Ag2BeSnS4 (#82) was studied in r2SCAN+rVV10, where its atomic volume equals 20.9 A^3/atom. Within r2SCAN+rVV10, K2Sn2O3 (I213) is found to have an atomic volume of 20.3 A^3/atom. Experimentally, K2Sn2O3 (R-3m) has a volume of 21.28 Å³/atom (diffraction). Pr3PdPt2Al3 (#189) was studied in DFT-r2SCAN, where its atomic volume equals 21.4 A^3/atom. Hf6ON (#148) was studied in r2SCAN+rVV10, where its atomic volume equals 17.1 A^3/atom. Within DFT-r2SCAN, Fe3Pd4 (#139) is found to have an atomic volume of 13.9 A^3/atom. GdIrGe2 (#71) was studied in DFT-r2SCAN, where its atomic volume equals 19.2 A^3/atom. Ti2NiB2 (Cmmm) was studied in r2SCAN+rVV10, where its atomic volume equals 10.4 A^3/atom. Within DFT-r2SCAN, YMgAu (P-62m) is found to have an atomic volume of 22.6 A^3/atom.